Crystal & Symmetry & Case & Functional & Volume [Å³/atom] & experiment \\
\hline
Ba2 Co1 O6 Os1 & Fm-3m, no. 225 & - & SevenNet-0 (machine-learned potential) & 13.7 & - \\
D019 Ti$_{3}$Sn & - & -1% equibiaxial strain in (0001) & PBEsol & 17.1 & - \\
Al2 Ba1 O6 Sc1 & R-3, no. 148 & - & r2SCAN & 14.2 & - \\
SiH3Br & Cmc21 & - & r2SCAN+D3(BJ) & 17.2 & - \\
Al2 Mo3 & P4/mbm, no. 127 & - & r2SCAN & 15.2 & - \\
Cu1 La1 N3 & R-3m, no. 166 & - & LDA & 11.2 & - \\
Ge1 Pb3 S2 Se2 & Cmmm, no. 65 & - & PET-OMat-S (machine-learned potential) & 26.8 & - \\
Co3 Ni1 & P-6m2, no. 187 & under an applied pressure of 4 GPa & PBEsol & 10.2 & - \\
Rb2Hg3Pb2S8 & P-1 & - & PET-MAD-S 1.6 (machine-learned potential) & 29.9 & - \\
vacancy-ordered double perovskite Rb$_{2}$SeBr$_{6}$ & Fm-3m, no. 225 & under uniaxial strain of -1.2% in the [111] direction & PBEsol & 31.7 & - \\
ordered W$_{0.75}$Mo$_{0.25}$O$_{3}$ & I4mm, no. 107 & under uniaxial strain of -2.4% in the [100] direction & PET-OMAD-S (machine-learned potential) & 13.8 & - \\
Co1 Ir1 Nb2 Ni8 & P-4m2, no. 115 & under uniaxial strain of +1.6% in the [100] direction & PBEsol & 11.8 & - \\
Mg1 O4 Sn1 Zn1 & Cm, no. 8 & - & MACE-MPA-0+D3(BJ) (machine-learned potential) & 12.9 & - \\
S2 Sn1 & Fd-3m, no. 227 & under an applied pressure of 3 GPa & HSE06 & 22.2 & - \\
Al1 Pd2 & C2/m, no. 12 & - & PBEsol & 14.2 & - \\
Ag2 Li1 Pt5 & I4/mmm, no. 139 & -3% equibiaxial strain in (001) & PBEsol & 14.5 & - \\
Hf2 O8 Si1 Ti1 & P2/m, no. 10 & under an applied pressure of 6 GPa & PBEsol & 10.6 & - \\
Ge1 H2 Sr3 & Cmcm, no. 63 & - & r2SCAN & 25.5 & - \\
Mo13 Ti3 & Amm2, no. 38 & - & PBEsol & 15.3 & - \\
Al4 Ni2 Ti1 W1 & Pmm2, no. 25 & - & PET-OMat-S (machine-learned potential) & 14.1 & - \\
ordered Ga$_{0.2}$Al$_{0.8}$P$_{0.4}$Sb$_{0.5}$As$_{0.1}$ & C2, no. 5 & -1% equibiaxial strain in (001) & CHGNet 0.3.0 (machine-learned potential) & 24.8 & - \\
Co4ZnGa3 & P4/mmm & - & HSE06 & 11.5 & - \\
Ta4Mo3 & C2/m & -1% biaxial strain in the (001) plane & MACE-MPA-0 (machine-learned potential) & 16.8 & - \\
wurtzite CdS & - & - & PBEsol & 24.8 & volume = 25.12 Å³/atom (diffraction) \\
Rb & I4/mmm, no. 139 & - & PBEsol & 86.0 & Rb (Im-3m): volume = 88.37 Å³/atom (77 K, diffraction) \\
ordered In$_{0.5}$Al$_{1.5}$NP & P3m1, no. 156 & - & r2SCAN & 16.1 & - \\
Ag1 Au3 In2 Sn3 & P3m1, no. 156 & - & r2SCAN & 23.6 & - \\
Sc4BiS3 & I4/mmm & -1% uniaxial strain along [110] & r2SCAN & 20.3 & - \\
Ba5 Bi2 O1 Se1 & P4/mmm, no. 123 & - & PBEsol & 36.6 & - \\
ordered In$_{0.5}$Ga$_{0.5}$P & R3m, no. 160 & - & r2SCAN & 22.9 & - \\
CoAg4Al3 & R3m & spins alternating (0001) planes & PBEsol & 15.2 & - \\
Ta2Ru & C2/m & - & HSE06 & 16.5 & - \\